Computed values

NiIr2F9 [P321] by r²SCAN → proportion of the equilibrium crystal habit covered by {0001} faces 1.2 %
Cs2Cd3Te4 [Ibam] by DD-RSH-CAM with spin-orbit coupling → calculated energy by which the lowest direct gap exceeds the band gap with the DD-RSH-CAM functional 0.00 eV
V2GeN [P63/mmc] by r²SCAN → maximum on-site magnetic moment 1.00 μ_B, spontaneous magnetization 0.00 T, magnitude of the spin polarisation of the Fermi-level density of states 0.00 %, E(lowest non-FM order) − E(FM) -45 meV per magnetic atom
MoBe8Sn4Si3As16 [I-4] by HSEsol → calculated electronic band gap 1.11 eV
K2Ga4O7 [P-31m] by r²SCAN+rVV10 → volumetric mass density 5.07 g/cm3, decomposition energy ΔEd (compound minus competing phases) -22 meV per atom, cohesion energy 4.71 eV per atom
Zr5O2N5 [C2/m] by r²SCAN → incompressibility 239 GPa
Ti3IrN [Imma] by r²SCAN → volumetric mass density 8.56 g/cm3, decomposition energy ΔEd (compound minus competing phases) -41 meV per atom, cohesion energy 6.50 eV per atom, DOS at the Fermi level 0.34 per eV per atom
Zr5Sn3S [P63/mcm] by r²SCAN → volumetric mass density 7.38 g/cm3, decomposition energy ΔEd (compound minus competing phases) -69 meV per atom, cohesion energy 5.56 eV per atom, DOS at the Fermi level 0.40 per eV per atom
Ba4Hf3S10 [I4/mmm] by r²SCAN+rVV10 → volumetric mass density 5.35 g/cm3, decomposition energy ΔEd (compound minus competing phases) 10 meV per atom, cohesion energy 5.71 eV per atom
CaGaO(BO3) [Ccc2] by HSE → calculated Eg^dir 5.87 eV, volumetric mass density 3.24 g/cm3, decomposition energy ΔEd (compound minus competing phases) -8 meV per atom
ErNbSi [P4/nmm] by r²SCAN → formation energy from the elements -0.72 eV per atom
pseudowollastonite-type SrGeO3 [C2/c] by an estimate of Ce³⁺'s light (r²SCAN+U ΔSCF and a learned potential's force constants) → estimated Ce³⁺ Stokes shift 0.41 eV, est. emission FWHM per band (Ce³⁺ doublet, 300 K) 253 meV
NiGe [P4/nmm] by r²SCAN, harmonic → r2SCAN wavenumber of the lowest Γ-point optical phonon (negative when imaginary) 126 1/cm, highest Γ-point phonon frequency without LO-TO splitting (r2SCAN) 287 1/cm, min. cell-doubling phonon freq. (r2SCAN, imaginary as negative) 67 1/cm, max. imag. phonon freq. (r2SCAN, listed as negative, 0 if none) 0 1/cm, upper limit of the r2SCAN phonon spectrum 289 1/cm, mode-averaged phonon frequency ω_avg from the r2SCAN meta-GGA 170 1/cm
chalcopyrite MgSiAs2 [I-42d] by HSE → calculated electronic band gap 1.80 eV [expt.: optical gap = 1.83 eV (at an unstated temperature)]
SrP3 [C2/m] by r²SCAN+rVV10 → V/N 22.1 Å³/atom
SrRh2As2 [I4/mmm] by r²SCAN → calculated electronic band gap 0.00 eV